Computed values

SnSi4C5 [R3m], -2.4% uniaxial strain along [1-100]
functional: GFN1-xTB (tight binding)
theoretical energy gap: 2.0 eV

1T-PtSe2 [P-3m1], -1.5% biaxial strain in the (0001) plane
functional: rev-vdW-DF2
mean atomic volume: 21 Å³ per atom
experiment: unstrained PtSe2 (P-3m1): volume = 20.18 Å³/atom (diffraction)

tetragonal strontium stannate [P4/mbm, no. 127], +0.8% biaxial strain in the (001) plane
functional: PBE
mean atomic volume: 14 Å³ per atom
experiment: unstrained SrSnO3 (Pnma): volume = 13.13 Å³/atom (diffraction)

Ruddlesden–Popper Sr₃Ti₂O₇ [I4/mmm, no. 139]
functional: PBE
directional harmonic mean hole mass ⟨1/mh*⟩⁻¹: 1.441 m₀